[hybrid DFT (HSE06)] SnCs₂GeBr₆ in #225: computed band gap = 0.8 eV; vs measured: SnCs2GeBr6 (alloy, Pm-3m): band gap 1.9 eV (diffuse reflectance)
[r2SCAN+rVV10] NiMnSe2 in Pmma: ρ = 6.38 g/cm³, E_coh per atom = 4.06 eV/atom
[DFT-PBE] CrBiS₃ in #63: maximum local magnetic moment = 2.61 μB, saturation magnetization = 0.00 T, energy of the lowest non-ferromagnetic order relative to the ferromagnetic state = -6 meV per magnetic atom
[DFT (r2SCAN)] Cr₂AgLiS₄ in #8: V/N = 17 Å³/atom
[DFT (r2SCAN)] O3-potassium chromium disulfide, start: r²SCAN: Eg (r2SCAN starting point of G0W0) = 1.84 eV
[r2SCAN+rVV10] Pb2Mg5Se7 in R-3m: incompressibility = 63 GPa
[r2SCAN+D4] ordered NTe₀.₅S₁.₅ in #62: ΔEf = 0.5 eV/atom
[DFT-PBE] NbCoF₆ in #225: maximum local magnetic moment = 2.22 μB, saturation magnetization = 0.18 T, energy of the lowest non-ferromagnetic order relative to the ferromagnetic state = 8 meV per magnetic atom
[DFT (r2SCAN)] InHTe in #198: ρ = 4.86 g/cm³, formation energy ΔEcp relative to the most competing phases = 161 meV per atom, E_coh per atom = 2.49 eV/atom
[r2SCAN+rVV10] TaK₃Se₄ in #217: ρ = 4.07 g/cm³, formation energy ΔEcp relative to the most competing phases = 12 meV per atom, E_coh per atom = 4.04 eV/atom
[DFT (r2SCAN)] Ta₂ThCaO₈ in #3: computed direct gap Eg^dir = 4.75 eV
[hybrid DFT (HSE06)] ZnLu₂BaO₅ in #140: computed band gap = 5.1 eV
[r2SCAN+rVV10] RhTe₃ in #58: ΔEf = -0.4 eV/atom
[r2SCAN+U] Co₂MgK₃F₉ in #123: ΔEf = -3.0 eV/atom
[DFT-PBE] LiLaRh4B4 in F222: ΔEf = -0.5 eV/atom
[r2SCAN+U] Cr₂LiF₆ in #7: computed direct gap Eg^dir = 0.99 eV